First-principles data

α-LiH2N in I-4 (+1.5% shear strain between [001] and [110]) was studied in DFT (PBEsol), where its calculated band gap Eg equals 3.25 eV.

Cs2PbO3 in Cmc21 (at 4 GPa) was studied in DFT (PBEsol), where its conduction-band effective mass equals 0.45 m_e.

Within rev-vdW-DF2, CdBeH2F2 in #65 is found to have a unit-cell parameter a of 6.016 angstrom, a c of 3.634 angstrom, a density of 3.630 g/cm3 and a nearest-neighbor distance averaged over all atoms of 1.587 angstrom.

Within DFT (PBEsol), MnPtAs in #131 (on the lattice of MnPtSb) is found to have a net magnetic moment μ of 1.52 μ_B/atom.

cuprostibite (Cu2Sb) (+1.5% biaxial strain in the (001) plane) was studied in PET-OMAD-S (machine-learned potential), where its V/N equals 16.0 Å³/atom. Experimentally, unstrained Cu2Sb (P4/nmm) has a volume of 16.28 Å³/atom (diffraction).

SrBaZr2O6 in #123 (+6.75% shear strain between [001] and [100]) was studied in DFT (PBE), where its calculated direct band gap equals 3.177 eV.

MnP-type NiSi in Pnma (-0.5% uniaxial strain along [010]) was studied in DFT (PBEsol), where its V/N equals 11.8 Å³/atom. In the lab, unstrained NiSi (Pnma) shows a volume of 12.09 Å³/atom (diffraction).

Within PBE+D3(BJ), BiSb3Se2Te4 in #160 (+2% biaxial strain in the (0001) plane) is found to have a V/N of 30.6 Å³/atom.

La2YAl3O9 in #65 was studied in DFT (PBEsol), where its unit-cell parameter a equals 5.293 angstrom, its b lattice parameter equals 15.86 angstrom, its c equals 3.739 angstrom, its density equals 6.259 g/cm3, its nearest-neighbor distance averaged over all atoms equals 2.016 angstrom and its minimum distance from Y to its nearest neighbors equals 2.583 angstrom.

Within optB88-vdW, V2WMoS8 in #25 (+3% biaxial strain in the (010) plane) is found to have a V/N of 18.7 Å³/atom.

SnSi11 in #8 (-1.5% uniaxial strain along [001]) was studied in GFN1-xTB (tight binding), where its mh* (harmonic average over directions) equals 0.257 m_e, its E_strain equals 1.913 meV/atom and its axial stress under uniaxial loading (tensile positive) equals -1.808 GPa.

Fe3Co5 in #6 was studied in DFT (PBEsol), where its formation energy from the elements equals 0.03 eV atom⁻¹.